Computed values

Within r²SCAN, perovskite LuNiO3 [Pnma, orthorhombic] is found to have a largest atomic moment of 1.33 μB, a magnetisation of 0.23 T and a lead of parallel spins over the best other order of 21 meV per magnetic atom. Measurements on LuNiO3 (Pnma) find an ordered moment of 1.4 μB (for Ni, the larger of two Ni sites' moments, at 2 K, by neutron diffraction, on a powder).
Gd2Cu2In [P4/mbm, tetragonal] was studied in r²SCAN, where its formation energy equals -0.4 eV per atom.